Simulation summary

Formula & Space group & Case & observed & Theory & Remark & Volume [Å3/atom] \\
\hline
In4AlP4Sb & Imm2 & at 2 GPa & - & DFT (PBEsol) & - & 25.2 \\
Ac2O3 & P-3m1 & -2% biaxial strain in the (0001) plane & unstrained Ac2O3 (P-3m1): volume 18.16 Å³/atom (diffraction) & DFT (PBEsol) & - & 17.5 \\
Cd4OS3 & Pmn21 & +1.5% uniaxial strain along [100] & - & r2SCAN meta-GGA & - & 23.0 \\
AlHfPdPt & No. 216 & - & - & DFT (PBEsol) & - & 16.1 \\
Pb2FeBiO6 & Fm-3m & - & - & MS-B86bl & doubtful & 13.9 \\
Al6As2N3Sb & No. 8 & - & - & DFT (PBEsol) & - & 16.3 \\
Au2GaSn2 & No. 36 & +2.4% uniaxial strain parallel to [010] & - & DFT (PBEsol) & - & 23.7 \\
L12 AuCu3 & - & - & volume 13.08 Å³/atom (diffraction) & SevenNet-0 (machine-learned potential) & - & 13.4 \\
Ti2SiSbTe2 & P-4m2 & - & - & DFT-LDA & - & 19.7 \\
Pt3Te2 & No. 155 & - & - & PET-OMat-S (machine-learned potential) & - & 21.7 \\
CoAgInBi & Pmn21 & - & - & PET-OMat-S (machine-learned potential) & - & 21.1 \\
CdZn2O3 & P3m1 & +1.5% biaxial strain in the (10-10) plane & - & r2SCAN meta-GGA & - & 13.4 \\
D019 SnV3 & No. 194 & (0001)-plane biaxial strain: -0.5% & unstrained SnV3 (P63/mmc): volume 15.99 Å³/atom (diffraction) & DFT (PBEsol) & - & 15.0 \\
C6Nb2Si3W & No. 156 & - & - & r2SCAN meta-GGA & - & 12.0 \\
CdMgSe6Zn4 & No. 156 & -2.25% uniaxial strain parallel to [1-100] & - & PET-OMat-S+D3(BJ) (machine-learned potential) & - & 23.9 \\
C2H8BrNOGe & No. 2 & 4.5 GPa & - & PET-OMat-S+D3(BJ) (machine-learned potential) & - & 9.0 \\
C4NNa4P3 & No. 42 & ordered C2 structure & - & r2SCAN meta-GGA & - & 21.3 \\
LiNiGa6 & P4/mmm & - & - & DFT (PBEsol) & - & 16.9 \\
Cd4Cs2KRbSb4 & No. 12 & 2 GPa & - & r2SCAN meta-GGA & - & 35.3 \\
Pb5S2SeTe2 & No. 107 & 6 GPa & - & TM & - & 27.1 \\
Ge2Ru & No. 123 & - & - & MACE-MPA-0 (machine-learned potential) & - & 16.2 \\
C14H10Bi4 & No. 2 & - & - & rVV10 & doubtful: the k-mesh, or the interpolation on it, may be too coarse & 13.6 \\
Sb4SSe3Te2 & R3m & -2% biaxial strain in the (0001) plane & - & r2SCAN+D3(BJ) & - & 27.7 \\
Ag5Au2 & I4/mmm & -2% biaxial strain in the (100) plane & - & EAM (force field) & - & 16.7 \\
CNbZr & No. 164 & 2.5 GPa & - & r2SCAN meta-GGA & - & 15.4 \\
AlPd6Ta & No. 123 & +2% uniaxial strain parallel to [001] & - & r2SCAN meta-GGA & - & 15.0 \\
Hf2RuGe2 & P4/mbm & - & - & DFT (PBEsol) & - & 16.7 \\
S4Se2SnTa2 & No. 156 & - & - & r2SCAN+D3(BJ) & - & 21.9 \\
germanium tetrabromide (GeBr4) & No. 121 & 4.5 GPa & GeBr4 (P21/c) at ambient pressure: volume 34.68 Å³/atom (93 K, diffraction) & r2SCAN+D3(BJ)-ATM & - & 26.8 \\
BIn2N7Sc4 & No. 107 & - & - & MACE-MPA-0 (machine-learned potential) & - & 11.7 \\
Se8TaW3 & No. 44 & +1% uniaxial strain parallel to [100] & - & GFN1-xTB (tight binding) & - & 18.7 \\
ordered WSe0.25Te1.75 & No. 6 & - & - & r2SCAN+rVV10 & - & 25.2 \\